DFT results

1. Ni2Cu2InGa (P-6m2): MACE-MPA-0 (machine-learned potential) mean atomic volume 13.7 Å³ per atom
2. Sn3S4Se2 (Cm): PBE+D3(BJ) formation energy per atom -0.49 eV/atom
3. TaNb3Se6 (Pm), (001) biaxial strain, ε = -1%: GFN1-xTB (tight binding) density of states N(E) averaged over approximately E_F ± 0.2 eV 0.806 states/eV per atom, strain energy E_s 0.779 meV/atom, average in-plane stress (tensile positive) -1.007 GPa
4. K3NaS2O8 (P-3m1), at 7.5 gigapascals: PBE mean atomic volume 13.1 Å³ per atom [lab value: K3NaS2O8 (P-3m1) at ambient pressure: volume = 14.59 Å³/atom (diffraction)]
5. LaYGa2O6 (P4/mmm), at 2 GPa: PBEsol relative volume change -0.979 %
6. ferroelectric LiTaO3: optB88-vdW theoretical band-gap energy 3.82 eV [lab value: band gap = 4.7 eV]
7. V8CO (P4/mmm), at 6 GPa: PBEsol density of states N(E) averaged over approximately E_F ± 0.2 eV 1.255 states/eV per atom
8. SiO2 (Cmce): non-SCC DFTB (tight binding) mean atomic volume 16.5 Å³ per atom [lab value: SiO2 (P3121): volume = 12.56 Å³/atom (diffraction)]
9. Nb3AsP2 (Cm), Cm ordering, 42% unlike pairs: r2SCAN density of states N(E) averaged over approximately E_F ± 0.4 eV 0.253 states/eV per atom
10. WTi3Si2Ta2 (Pm): MACE-MPA-0 (machine-learned potential) bulk modulus B 155 GPa
11. CdSnN2 (P3m1): PBE density of states N(E) averaged over approximately E_F ± 0.2 eV 0.185 states/eV per atom, average band velocity magnitude at E_F 1.801 10⁵ m/s
12. Cs2HgCl4 (P2_1), +1.6% biaxial strain in (010), no Poisson relaxation: PBEsol+D3(BJ) (remark: doubtful: it relaxed to a cell whose proportions differ from the given one's by over 8%) m_e* 0.54 mₑ
13. DyGdNi2B8 (I4/mmm): PBE+U formation energy per atom -0.57 eV/atom
14. alpha-SnO (P4/nmm), (001) biaxial strain, ε = -1%: vdW-DF (remark: doubtful: it relaxed to a cell whose proportions differ from the given one's by over 8%) strain energy E_s 1.605 meV/atom, average in-plane stress (tensile positive) -1.246 GPa
15. Zr5VC4 (P-3m1): PBE (remark: doubtful: it includes the strain energy of another functional's geometry) formation energy per atom -0.64 eV/atom
16. AlB2N3 (P3m1): PBEsol formation energy per atom -1.03 eV/atom